1. tantalum platinum sulfide (TaPt2S6) [C2/m]: r2SCAN+D3(BJ) volume 19.4 Å³/atom
2. calcium tantalum oxide (Ca2Ta2O7) [Fd-3m], ε_biax = +0.75% in the (111) plane: CHGNet 0.3.0 (machine-learned potential) energy relative to the unstrained cell 1.366 meV/atom, mean in-plane stress, positive in tension 2.136 GPa
3. In5As3Sb2 [I-4m2], ε_biax = -2.4% in the (001) plane: DFT-PBEsol volume 30.0 Å³/atom
4. S [R-3m]: DFT (LDA) volume 16.2 Å³/atom; vs observed: S (Fddd): volume 25.76 Å³/atom (298 K, diffraction)
5. CoNiCuAl [I-4m2]: SevenNet-l3i5 (machine-learned potential) formation energy -0.26 eV/atom
6. Ba2ZnTeO6 [Fm-3m], ε_biax = +1% in the (001) plane: DFT-PBEsol lowest optical phonon at the zone centre (negative if imaginary) 97.64 cm⁻¹
7. Cd4S3Se [P-43m], uniaxial strain ε = +2% along [110]: GLLB-SC mean electron effective mass 0.14 m_e
8. Sn4SeTe3 [R-3m], keeping the Pb4SeTe3 lattice: DFT (LDA) mean distance to the nearest neighbour 3.134 Å, mean distance from the Sn site to its 6 nearest neighbours 3.152 Å
9. tungsten titanium oxide (WTi3O8) [C222]: SevenNet-0 (machine-learned potential) bulk modulus 162 GPa
10. Sc2O2S [P63/mmc], +1% uniaxial strain along [1-100]: rSCAN mean electron effective mass 0.79 m_e
11. In4NPAs2 [R3m], uniaxial strain ε = -3% along [0001]: MACE-MPA-0 (machine-learned potential) volume 24.8 Å³/atom
12. intermetallic VCr2Sn [Fm-3m]: DFT (r2SCAN) (remark: doubtful) bulk modulus 122 GPa
13. W3MoS2Se6 [P3m1], +0.8% biaxial strain in the (0001) plane: DFT (LDA) hole mass (harmonic mean over directions) 0.929 m_e
14. lanthanum lutetium oxide (LaLuO3) [P2_1/m]: PBE0@PBE computed smallest direct gap 6.829 eV; vs observed: LaLuO3 (perovskite, Pnma): optical gap 5.6 eV
15. ZnSiN2 [P3m1]: PET-OMAD-S (machine-learned potential) elastic constant C44 72.80 GPa, Poisson's ratio (Hill average) 0.279, longitudinal speed of sound in a polycrystal 7.986 km/s, transverse speed of sound in a polycrystal 4.420 km/s, elastic Debye temperature 670.4 K
16. LiBO2 [P21/c]: PBE+D3(BJ) hole mass (harmonic mean over directions) 2.177 m_e
17. magnesium cadmium zinc oxide (MgCdZn2O4) [P3m1], ordered, space group P3m1, 30% unlike pairs: MACE-MPA-0 (machine-learned potential) volume 13.4 Å³/atom
18. cesium thallium gallium chloride (Cs2TlGaCl6) [Fm-3m]: SevenNet-0 (machine-learned potential) volume 33.1 Å³/atom
19. Al4AsP3 [P-43m], -0.75% biaxial strain in the (111) plane: DFT-PBE energy relative to the unstrained cell 1.395 meV/atom, mean in-plane stress, positive in tension -1.350 GPa
20. GeSi5 [I-4m2]: GFN1-xTB (tight binding) volume 22.3 Å³/atom
21. scandium gallium aluminum oxide (ScGaAl2O6) [Pm]: RPBE hole mass (harmonic mean over directions) 3.123 m_e
22. intermetallic TiCoAgAl [P4mm]: WC formation energy -0.31 eV/atom
23. manganese germanide (MnGe2) [Fmmm]: DFT-PBEsol (remark: not the ground state) density 7.841 g/cm³, mean distance to the nearest neighbour 2.513 Å, lattice constant a 4.948 Å, lattice constant b 8.269 Å, lattice constant c 8.291 Å, mean distance from the Mn site to its 10 nearest neighbours 2.521 Å
24. antifluorite Mg2Ge, keeping the Mg2Si lattice: PBE0 computed smallest direct gap 2.538 eV; vs observed: unstrained Mg2Ge (fluorite, Fm-3m): smallest direct gap 1.6 eV (Γ15 to Γ1 transition, from optical spectra)